Q: What does r2SCAN+rVV10 give for KTiTe₂ (R3̄m, rhombohedral)?
A: The volume is 29.7 Å³/atom.

Task: estimate the GGA-PBEsol result for FeCoNi₂B₂ (P4̄2m, tetragonal).
Answer: volume 8.5 Å³/atom

Task: estimate the r²SCAN result for Ta₂MoN₅ (Pnma, orthorhombic).
Answer: volume 9.7 Å³/atom

Q: What does r²SCAN give for TaFe₄Si (P6₃mc, hexagonal)?
A: The volume is 12.5 Å³/atom.

In the lab, MgBe2N2 (P-3m1) shows a volume of 7.70 Å³/atom (diffraction).
Task: estimate the r²SCAN result for MgBe₂N₂ (P3̄m1, trigonal).
Answer: volume 7.6 Å³/atom

Q: What does r2SCAN+rVV10 give for MgSn₃As₂Br₂ (R3̄m, rhombohedral)?
A: The volume is 29.8 Å³/atom.

Q: What does r2SCAN+U+rVV10 give for TiCF₇ (P2₁, monoclinic)?
A: The volume is 12.0 Å³/atom.

Q: What does r2SCAN+rVV10 give for MnZn₂Ga₂P₄ (I4̄2m, tetragonal)?
A: The volume is 18.8 Å³/atom.

Task: estimate the r²SCAN result for BaSnRuO₅ (P1̄, triclinic).
Answer: volume 13.9 Å³/atom

Q: What does GGA-PBEsol give for Fe₅Ni₅Si₆ (Amm2, orthorhombic)?
A: The volume is 10.9 Å³/atom.

Q: What does r²SCAN give for GaSi₂ (P1̄, triclinic)?
A: The volume is 20.0 Å³/atom.

Task: estimate the r²SCAN result for dialuminium titanium pentaoxide (C2/c, monoclinic).
Answer: volume 9.1 Å³/atom

Q: What does r²SCAN give for Co2Rh4Be3Al2 (I4/mmm)?
A: The volume is 11.4 Å³/atom.

Task: estimate the r2SCAN+U result for Mg₂VO₃ (Cm, monoclinic).
Answer: volume 9.6 Å³/atom

Task: estimate the r²SCAN result for MgTa2O5 (P2/c).
Answer: volume 11.2 Å³/atom

Q: What does r2SCAN+U give for Au2ZrTiO5 (P-1)?
A: The volume is 14.6 Å³/atom.